Within r2SCAN+rVV10, VKN2 (C2/c, #15) is found to have a bulk modulus B0 of 37 GPa.
Within r2SCAN, HfGe2O6 (P42/mnm, #136) is found to have a self-trapping energy EST of a hole of 0.28 eV and a depth of the in-gap state of the self-trapped hole of 1.49 eV.
AlPrO3 (Imma, #74) was studied in r2SCAN, where its ρ equals 6.67 g/cm3 and its energy above the lowest-energy combination of other phases equals -98 meV atom⁻¹.
Within r2SCAN, Zr4C3N (Pm-3m, #221) is found to have a ρ of 6.72 g/cm3, an energy above the lowest-energy combination of other phases of -1 meV atom⁻¹, a cohesive energy (E_coh) of 7.58 eV atom⁻¹ and a density of states at the Fermi level of 0.19 per eV per atom.
Within r2SCAN+rVV10, Ta2TiSi6 (P6222, #180) is found to have a magnetic moment per atom of 0.00 Bohr magnetons per atom.
Nb3Ag2O7F3 (P21, #4) was studied in r2SCAN, where its formation enthalpy equals -2.47 eV atom⁻¹.
Within r2SCAN, rock-salt CrN (Fm-3m) is found to have a bulk modulus B0 of 268 GPa. In the lab, it shows a bulk modulus of 257 GPa (powder, 300 K, synchrotron X-ray diffraction in a large-volume press).
Ti2ScNaSe2S4 (C2/m, #12) was studied in r2SCAN, where its ρ equals 3.20 g/cm3, its energy above the lowest-energy combination of other phases equals 25 meV atom⁻¹ and its cohesive energy (E_coh) equals 4.76 eV atom⁻¹.
Rb2GdLuO4 (P2/m) was studied in HSE06, where its formation enthalpy equals -2.70 eV atom⁻¹.
Within r2SCAN, the (101) facet of ZnCuNaSiS4 (I-4, #82) is found to have an E_surf of 0.41 J/m2.
Within HSE06, SnPbSr2Te4 (R-3m, #166) is found to have a calculated lowest direct bandgap of 1.86 eV and a calculated band-gap energy (incl. SOC) of 1.30 eV.
Within r2SCAN, PtRhCo (P3m1, #156) (remark: the magnetic order is undecided) is found to have a magnetic moment per atom of 0.00 Bohr magnetons per atom.